Calculated properties

When CrHf$_{2}$Mo$_{3}$ (R-3m) is calculated with PBEsol, the density of states within about 0.4 eV of the Fermi level is 0.635 states/eV per atom.
When an ultrathin sheet of CNb$_{2}$Se$_{2}$ (R-3m) (3 layers) is calculated with rev-vdW-DF2, the density of states within about 0.2 eV of the Fermi level is 0.233 states/eV per atom.
We ran HSE06 on Ga$_{3}$La$_{2}$Pd$_{4}$Si (C222) and found that its density of states within about 0.4 eV of the Fermi level is 0.452 states/eV per atom.
When a Ti dopant on an In site in fluorite-type AuIn$_{2}$ (25% Ti) is calculated with HSE06, the density of states within about 0.4 eV of the Fermi level is 0.386 states/eV per atom.
When the (001) surface of GaTaO4 (C2/m) (6.4 Å film) is calculated with HSE06, the calculated band gap is 5.49 eV. In the lab, bulk GaTaO4 (P2/c) shows a band gap of 4.61 eV (powder, diffuse reflectance).
We ran r2SCAN on AsCu$_{4}$Ge$_{3}$La$_{2}$ (P4mm) and found that its lattice constant a is 4.221 Å and its lattice constant c is 10.17 Å.
We ran LDA on Ag$_{6}$CaIn$_{6}$ (C2/m) and found that its density of states within about 0.4 eV of the Fermi level is 0.348 states/eV per atom.
When a BaIn$_{2}$Te$_{4}$(101) slab (P4/nbm) (10.9 Å film) is calculated with r2SCAN+D4, the electron affinity is 4.07 eV.
We ran PBEsol on a neutral P-on-Si antisite in Nb5Si2P (Fmmm) (32-atom cell, from the pure elements) and found that its formation energy is -0.50 eV.
When BrCrTe (P-1) is calculated with PBEsol+DMFT, the calculated band gap is 0.51 eV.
We ran HSE06 on YMn3Al4O12 (Im-3) (remark: not the ground state) and found that its calculated widest gap near the Fermi level is 4.249 eV, its calculated gap between filled and empty levels is 4.249 eV and its largest spin moment on one atom is 3.829 μB.
When a neutral As-on-Al antisite (site 2 of 2) in Al$_{2}$As$_{4}$BIn (R3m) (32-atom cell, from the pure elements) is calculated with PBEsol (remark: doubtful), the formation energy is 2.12 eV.
When a Ni dopant on an Ir site in Fe$_{7}$Ir (P4/mmm) (1 in 4) is calculated with PBEsol, the density of states within about 0.4 eV of the Fermi level is 0.932 states/eV per atom, the spin polarisation near the Fermi level is 12.01 %, the net spin moment of the cell is 69.23 μB and the largest spin moment on one atom is 2.461 μB.
We ran HSE06 on NaCaTa2N4 (P2/m) and found that its calculated band gap is 0.00 eV.
We ran r2SCAN+rVV10 on an ultrathin sheet of CrInS$_{3}$ (Cmc2$_{1}$) (2 layers) and found that its net magnetic moment is 0.60 μB/atom.
When the (001) surface of CoCu8 (I4/mmm) (7.1 Å film) is calculated with vdW-DF-C09, the density of states within about 0.2 eV of the Fermi level is 0.703 states/eV per atom, the spin polarisation near the Fermi level is -51.68 % and the largest spin moment on one atom is 1.661 μB.